DFT results

Task: estimate the r²SCAN+U+rVV10 result for inverse spinel NiFe2O4 [Imma, orthorhombic].
Answer: volume 10 Å^3/atom

Q: What does HSE give for Ba3P2 [I-42d, tetragonal]?
A: The volume is 36 Å^3/atom.

Task: estimate the r²SCAN+rVV10 result for Ba3Sr4O7 [R-3m, rhombohedral].
Answer: volume 19 Å^3/atom

Task: estimate the r²SCAN+rVV10 result for NiAs-type ScTe [P63/mmc, hexagonal].
Answer: volume 25 Å^3/atom

Q: What does r²SCAN give for Sc12Cu5Sn [Immm]?
A: The volume is 21 Å^3/atom.

Task: estimate the r²SCAN result for Fe2RhB2 [P4/mbm, tetragonal].
Answer: volume 10 Å^3/atom

Q: What does r²SCAN give for Fe5Pt [Cmmm]?
A: The volume is 13 Å^3/atom.

Experimentally, Rb2MoO4 (C2/m) has a volume of 20.24 Å³/atom (diffraction).
Q: What does r²SCAN+rVV10 give for monoclinic Rb2MoO4?
A: The volume is 20 Å^3/atom.

Q: What does vdW-DF-cx give for AsSe2S [P1, triclinic]?
A: The volume is 26 Å^3/atom.

Experimentally, NaCuTe (P4/nmm) has a volume of 22.73 Å³/atom (diffraction).
Q: What does r²SCAN give for NaCuTe [P4/nmm, tetragonal]?
A: The volume is 23 Å^3/atom.

Q: What does r²SCANh give for Mg16SiC7 [Fm-3m]?
A: The volume is 14 Å^3/atom.

In experiments on ZnCO3 (R-3c), the volume is 9.39 Å³/atom (diffraction).
Task: estimate the HSE result for smithsonite (ZnCO3) [R-3c, rhombohedral].
Answer: volume 9 Å^3/atom